Simulation summary

When chalcopyrite magnesium germanium phosphide (under biaxial strain of +2% in the (100) plane) is calculated with r²SCAN+D3(BJ)-ATM, the cell volume per atom is 22.2 Å^3/atom. When FeNi3Al4 in P4/mmm is calculated with SOGGA, the cell volume per atom is 11.6 Å^3/atom. We ran r²SCAN+rVV10 on tetragonal Sc2NiGa in P4/mmm and found that its cell volume per atom is 17.0 Å^3/atom. When macedonite (lead titanate) (under biaxial strain of +4.5% in the (110) plane) is calculated with HSE06 hybrid DFT, the cell volume per atom is 14.5 Å^3/atom. In experiments on unstrained PbTiO3 (P4mm), the volume is 12.66 Å³/atom (90 K, diffraction). When monoclinic Cd2GaAl2 in P2/m is calculated with DFT (PBEsol), the cell volume per atom is 19.4 Å^3/atom. When trigonal V2Fe in P-3m1 is calculated with DFT (PBEsol), the cell volume per atom is 11.7 Å^3/atom. When monoclinic Pb3ZnSTe2Se in Pm is calculated with r2SCAN meta-GGA, the cell volume per atom is 31.4 Å^3/atom. When monoclinic Ca4Sn2SeS7 in Pm is calculated with SevenNet-0 (machine-learned potential), the cell volume per atom is 23.7 Å^3/atom. When tetragonal RbMgAgTe2 in I-4m2 (uniaxial strain ∥ [001]: +0.5%) is calculated with PET-OMat-S (machine-learned potential), the cell volume per atom is 33.1 Å^3/atom. We ran DFT-LDA on GaAlO3 in R-3 and found that its cell volume per atom is 8.8 Å^3/atom. When antifluorite potassium oxide is calculated with DFT-LDA, the cell volume per atom is 19.7 Å^3/atom. When it is measured, the volume is 22.22 Å³/atom (diffraction). We ran HSE03 on CaAuCu in Imm2 and found that its cell volume per atom is 20.9 Å^3/atom. When orthorhombic WNi in Cmcm is calculated with PET-OMat-S (machine-learned potential), the cell volume per atom is 13.4 Å^3/atom. When tetragonal AgGa2AsTe2 in I-4m2 is calculated with HSE06 hybrid DFT, the cell volume per atom is 28.0 Å^3/atom. We ran DFT (PBEsol) on trigonal B3As2N in P3m1 and found that its cell volume per atom is 11.1 Å^3/atom. When rhombohedral hafnium diselenide in R-3m (under biaxial strain of -3% in the (0001) plane) is calculated with rev-vdW-DF2, the cell volume per atom is 24.6 Å^3/atom.